Nb3V2Ge [C2]; DFT-r2SCAN; atomic volume: 15.9 Å3/atom
ZrRu2O6 [Pbcn]; DFT-r2SCAN; atomic volume: 11.1 Å3/atom
SrCuCrF6 [P21]; r2SCAN+U; atomic volume: 12.9 Å3/atom
Be2Sb2O7 [P-1]; DFT-PBEsol; atomic volume: 10.3 Å3/atom
AgBiS [Pnma]; r2SCAN+rVV10; atomic volume: 27.6 Å3/atom
LaRuF7 [P2_12_12_1]; r2SCAN+rVV10; atomic volume: 12.1 Å3/atom
BaCoPtO4 [Cm]; r2SCAN+U; atomic volume: 14.0 Å3/atom
α-As2Te3 [C2/m]; rev-vdW-DF2; atomic volume: 28.9 Å3/atom [experimental value: volume = 28.45 Å³/atom (diffraction)]
Au2SbSe3 [P-1], spin polarization neglected; r2SCAN+rVV10; atomic volume: 26.4 Å3/atom
Rh2Pd3Bi4 [P2_1/m]; r2SCAN+rVV10; atomic volume: 20.3 Å3/atom
YGeO3 [P2_1/c]; DFT-r2SCAN; atomic volume: 14.5 Å3/atom
AlB2-type CrB2 [P6/mmm]; DFT-r2SCAN; atomic volume: 7.8 Å3/atom [experimental value: volume = 7.82 Å³/atom (diffraction)]